YZr2Ge4 [Immm]
functional: DFT (PBEsol)
formation energy: -0.73 eV/atom

trigonal Pt$_2$Pd$_3$Si$_4$ [P3m1, #156], at the lattice parameters of Pt$_2$Ni$_3$Si$_4$
functional: WC
density of states within about 0.2 eV of the Fermi level: 0.387 states/eV per atom

hexagonal SbCl$_5$ [P6$_3$/mmc, #194], under an applied pressure of 0.5 GPa
functional: HSE06+D3
change in volume: -6.580 %

TaCo3 [Pmmn]
functional: DFT (r2SCAN)
density: 12.14 g/cm³
mean distance to the nearest neighbour: 2.445 Å
lattice constant a: 4.200 Å
lattice constant b: 4.979 Å
lattice constant c: 4.678 Å
mean distance from the Co site to its 12 nearest neighbours: 2.586 Å
measured: TaCo3 (α, Cu3Au type, Pm-3m): density = 12.25 g/cm³ (X-ray density, metastable phase, X-ray diffraction)

orthorhombic B$_3$Al$_4$As$_6$Sb [Imm2, #44]
functional: DFT (r2SCAN)
volume: 19.5 Å³/atom

cubic Cs$_2$KVBr$_6$ [Fm-3m, #225], collinear AFM, moments changing sign from one (001) plane to the next
functional: DFT (PBEsol)
largest spin moment on one atom: 1.861 μB
energy relative to the ferromagnetic start: 18.72 meV per V atom

hexagonal MnGe [P6/mmm, #191], FM spin arrangement
functional: DFT (PBEsol)
volume: 14.5 Å³/atom

rhombohedral KZnN$_3$O$_6$ [R3, #146]
functional: SevenNet-l3i5 (machine-learned potential)
remark: without LO-TO splitting
highest zone-center phonon frequency: 1416 cm-1

orthorhombic CuAgNi$_2$Al$_2$ [Amm2, #38]
functional: hybrid DFT (HSE06)
remark: doubtful: it includes the strain energy of another functional's geometry
formation energy: -0.29 eV/atom

tetragonal NiPt$_3$ [P4/nmm, #129]
functional: DFT (PBEsol)
density of states within about 0.2 eV of the Fermi level: 1.679 states/eV per atom
spin polarisation near the Fermi level: -14.82 %
largest spin moment on one atom: 0.592 μB
orbital moment of the most magnetic element: 0.031 μB

triclinic C$_{20}$H$_{20}$S$_2$ [P-1, #2], under an applied pressure of 2 GPa
functional: HSE06+D3
lattice constant a: 4.360 Å
lattice constant b: 7.527 Å
lattice constant c: 11.00 Å
density: 1.517 g/cm³
mean distance to the nearest neighbour: 1.174 Å
shortest distance from C to its first shell of neighbours: 1.080 Å

Cr2Cu5Ni [I4/mmm]
functional: DFT (PBEsol)
elastic constant C13: 138.7 GPa
elastic constant C33: 196.1 GPa
elastic constant C44: 99.66 GPa
largest spin moment on one atom: 3.183 μB
Poisson's ratio (Hill average): 0.332
longitudinal speed of sound in a polycrystal: 5.349 km/s

trigonal HfMoPtS$_6$ [P3m1, #156]
functional: DFT (r2SCAN)
remark: doubtful: it includes the strain energy of another functional's geometry
formation energy: -0.94 eV/atom

hexagonal Cr$_4$AlN$_3$ [P6$_3$/mmc, #194], at the lattice parameters of Ti$_4$AlN$_3$
functional: r2SCAN+rVV10
net magnetic moment: 1.39 μB/atom

monoclinic Ca$_2$LaYMg$_4$Si$_4$ [C2/m, #12]
functional: DFT (r2SCAN)
density: 3.175 g/cm³
mean distance to the nearest neighbour: 2.825 Å
lattice constant a: 16.77 Å
lattice constant b: 4.602 Å
lattice constant c: 7.973 Å
β of the conventional cell: 118.3 °

β-acetonitrile (C$_2$H$_3$N), uniaxially strained by +3% along [010]
functional: CHGNet 0.3.0+D3(BJ) (machine-learned potential)
volume: 10.0 Å³/atom
measured: unstrained C2H3N (Cmc21): volume = 10.74 Å³/atom (206 K, diffraction)

tetragonal LiLuF$_4$ [I4$_1$/a, #88]
functional: DFT (r2SCAN)
median energy of the optical transitions: 13.37 eV

orthorhombic LaYbSe$_2$S [Cmc2$_1$, #36]
functional: DFT (PBEsol)
volume: 24.9 Å³/atom

hexagonal Mo$_2$CrN [P6$_3$/mmc, #194]
functional: SevenNet-0 (machine-learned potential)
lowest optical phonon at the zone centre (negative if imaginary): 11.15 cm⁻¹

hexagonal Ta$_4$Ir$_3$ [P6/mmm, #191]
functional: DFT (PBEsol)
density of states within about 0.2 eV of the Fermi level: 0.714 states/eV per atom

tetragonal HgSnBi$_2$ [P4/mmm, #123]
functional: rVV10
remark: doubtful: it relaxed to a cell whose proportions differ from the given one's by over 8%
formation energy: 0.10 eV/atom

orthorhombic RuNi$_3$Cu$_4$ [Cmm2, #35]
functional: DFT (r2SCAN)
net magnetic moment: 0.40 μB/atom

Li3Tl [Fm-3m]
functional: GW (G0W0@PBEsol)
density of states within about 0.2 eV of the Fermi level: 0.381 states/eV per atom
mean Fermi velocity: 8.614 10⁵ m/s

orthorhombic RuIrCo$_6$ [Pmm2, #25]
functional: MACE-MPA-0 (machine-learned potential)
shear modulus (Hill average): 115.9 GPa
Young's modulus (Hill average): 296.7 GPa
Poisson's ratio (Hill average): 0.280
longitudinal speed of sound in a polycrystal: 5.808 km/s
transverse speed of sound in a polycrystal: 3.212 km/s
elastic Debye temperature: 466.1 K

Cs2ZnS2 [Ibam], on the lattice of Rb2ZnS2
functional: hybrid DFT (HSE06)
calculated smallest direct gap: 4.054 eV

HgMg4S5 [I-4], +3% uniaxial strain along [110]
functional: TASK
calculated smallest direct gap: 3.744 eV

orthorhombic Zr$_3$GeP [Cmcm, #63]
functional: BEEF-vdW
density of states within about 0.4 eV of the Fermi level: 0.623 states/eV per atom

orthorhombic HfGe$_2$ [Cmcm, #63], uniaxially strained by +2% along [001]
functional: WC
density of states within about 0.2 eV of the Fermi level: 0.284 states/eV per atom

hexagonal Li$_3$Sb
functional: PET-MAD-S 1.6 (machine-learned potential)
volume: 19.6 Å³/atom
measured: volume = 19.88 Å³/atom (diffraction)

orthorhombic SrCa$_3$Ir$_2$Ag$_2$N$_2$ [Cmmm, #65]
functional: r2SCAN+SOC
calculated band gap: 0.00 eV

TaPt [Pm-3m]
functional: OFR2
reflectance at 589 nm: 81.38 %
refractive index at 589 nm: 0.668
extinction coefficient at 589 nm: 3.401
refractive index at 193 nm: 1.901
extinction coefficient at 193 nm: 2.874

TaV3Au8 [Immm]
functional: SevenNet-0 (machine-learned potential)
remark: without LO-TO splitting
highest zone-center phonon frequency: 177 cm-1